- SnSiC$_{2}$ (space group P3m1, no. 156): r²SCAN average electron effective mass 0.40 mₑ
- In$_{2}$GaAlO$_{6}$ (space group P-6m2, no. 187), +0.75% uniaxial strain along [0001]: GGA-PBEsol average transverse strain -0.217 %
- In4P3As (space group Pm): GFN1-xTB (tight binding) mean atomic volume 27.0 Å3/atom
- HfTiV$_{2}$O$_{8}$ (space group Cmm2, no. 35), -1.2% uniaxial strain along [100]: GGA-PBE mean atomic volume 10.9 Å3/atom
- TaWCrAsP$_{2}$ (space group Cm, no. 8), on the lattice of TaWMoAsP2: DFT-LDA ⟨d$_{NN}$⟩ 2.450 Å, mean Cr-site bond distance (CN = 6) 2.426 Å
- CoAuIn$_{2}$ (space group Cmmm, no. 65), +3% biaxial strain in the (100) plane: GGA-PBE first-shell Au bond distance (max.) 2.929 Å, strain perpendicular to the (100) plane -1.986 %
- LuNbO4 (space group Cmmm): r²SCAN enthalpy of formation -3.34 eV atom⁻¹
- Ti$_{5}$C$_{2}$N$_{3}$ (space group I4/mmm, no. 139), +3% uniaxial strain along [001]: DFT-LDA average DOS within approximately ±0.2 eV of the Fermi level 0.359 states/eV per atom
- tetragonal PbTiO$_{3}$: PET-MAD-S 1.6 (machine-learned potential) mean atomic volume 13.1 Å3/atom; vs experimental value: volume = 12.62 Å³/atom (298 K, diffraction)
- GeSi$_{3}$O$_{8}$ (space group Fmm2, no. 42): r²SCAN lattice parameter a 5.317 Å, b-axis length 12.73 Å, c lattice constant 12.99 Å, mass per unit volume 2.152 g/cm³, ⟨d$_{NN}$⟩ 1.613 Å
- Sb$_{2}$Se$_{3}$ (space group Pnma, no. 62), -0.75% uniaxial strain along [010]: PBE+D3(BJ) (remark: doubtful: the k-points may have missed a band edge, or a crossing of bands) average electron effective mass 0.22 mₑ; vs experimental value: unstrained Sb2Se3 (Pnma): electron mass = 2.2 m_e
- Pb$_{3}$Si$_{7}$ (space group R3m, no. 160): DFT-LDA (remark: doubtful: it includes the strain energy of another functional's geometry) enthalpy of formation 0.32 eV atom⁻¹
- Li$_{3}$LaBi$_{2}$ (space group P-3m1, no. 164), +2% biaxial strain in the (0001) plane: GW (G0W0@PBE) (remark: doubtful: the gap is so narrow that the bands may be crossed or inverted) calculated E$_{gap}$ 0.03 eV
- LiSe2O2Cl (space group Imm2), on the lattice of LiS2O2Cl: PBE+D3(BJ) lowest optical phonon frequency at Γ (imaginary shown as negative) -80.00 cm-1
- SrZnF4 (space group Cmc21): r²SCAN+rVV10 enthalpy of formation -3.44 eV atom⁻¹
- cubic Li3Bi (space group Fm-3m), +2.4% biaxial strain in the (001) plane: PBE0@PBE calculated E$_{gap}$ 1.30 eV; vs experimental value: unstrained Li3Bi (Fm-3m): band gap = 0.7 eV (thermal gap)
- Cd3Hg3Zn2Se8 (space group Cmm2): Stillinger-Weber (force field) mean atomic volume 26.6 Å3/atom
- Hf$_{3}$ZrO$_{8}$ (space group P-4m2, no. 115), +3% biaxial strain in the (110) plane: GGA-PBEsol calculated E$_{gap}$ 4.19 eV
- MgZnO$_{2}$ (space group Pm, no. 6), +1.5% shear strain between [001] and [010]: GLLB-SC (remark: doubtful) orientationally averaged effective hole mass (harmonic average) 1.003 mₑ
- Ga$_{2}$Al$_{2}$AsP$_{3}$ (space group Fmm2, no. 42): PBE+D4 average electron effective mass 0.34 mₑ
- Li$_{2}$CdSnS$_{4}$ (space group Pmn2$_{1}$, no. 31), +1.2% biaxial strain in the (001) plane: r²SCAN (remark: without LO-TO splitting) highest phonon wavenumber at q = 0 (without LO–TO splitting) 387 cm-1
- Au$_{2}$Cl$_{3}$ (space group R-3c, no. 167): MACE-MPA-0 (machine-learned potential) enthalpy of formation -0.14 eV atom⁻¹
- PtGe (space group P213): PW91 average DOS within approximately ±0.2 eV of the Fermi level 0.297 states/eV per atom
- HfTiSi$_{2}$O$_{8}$ (space group Pmmm, no. 47), -4.5% biaxial strain in the (010) plane: r²SCAN average electron effective mass 0.73 mₑ